First-principles data

We ran r2SCAN shifted to the HSE06 gap on Sr6CdSn(BO3)6 (R-3, No. 148) and found that its refractive index at 589 nm (across c) is 1.74 and its refractive index at 589 nm (along c) is 1.75. When CeAc2CoO6 (P21/c) is calculated with r2SCAN+U shifted to the HSE06 gap, the refractive index at 589 nm (at 14° from c) is 2.14, the refractive index at 589 nm (along b) is 2.16 and the refractive index at 589 nm (at 21° from a) is 2.17. We ran r2SCAN shifted to the HSE06 gap on HgGeTeO6 (P312, No. 149) and found that its refractive index at 589 nm (across c) is 2.06 and its refractive index at 589 nm (along c) is 2.05. When Cs3PbCd2Cl9 (P-3m1, No. 164) is calculated with r2SCAN+rVV10 shifted to the HSE06 gap, the refractive index at 589 nm (across c) is 1.88 and the refractive index at 589 nm (along c) is 1.89. When C3H9B3Cl9N3Si3 (R3c, No. 161) is calculated with r2SCAN+rVV10 shifted to the HSE06 gap, the refractive index at 589 nm (across c) is 1.71 and the refractive index at 589 nm (along c) is 1.63. Measurements on SrLaGaO4 (alloy, I4/mmm) find a refractive index of 2.0189 (in the basal plane, ellipsometry at 488 nm) and a refractive index of 2.053 (along c, ellipsometry at 488 nm). We ran r2SCAN shifted to the HSE06 gap on SrLaGaO4 (strontium lanthanum gallate) (Cmcm, No. 63) and found that its refractive index at 589 nm (along a) is 2.00, its refractive index at 589 nm (along b) is 2.05 and its refractive index at 589 nm (along c) is 2.00. When AlW3O8 (P-1, No. 2) is calculated with r2SCAN+U shifted to the HSE06 gap, the refractive index at 589 nm (at 23° from c) is 2.53, the refractive index at 589 nm (at 35° from b) is 2.63 and the refractive index at 589 nm (at 32° from a) is 3.17. As measured, MnWO4 (P2/c) has a refractive index of 2.22 (huebnerite, at 589 nm). We ran r2SCAN+U shifted to the HSE06 gap on hübnerite (manganese tungstate) and found that its refractive index at 589 nm (along b) is 2.25, its refractive index at 589 nm (at 23° from c) is 2.34 and its refractive index at 589 nm (at 24° from a) is 2.46.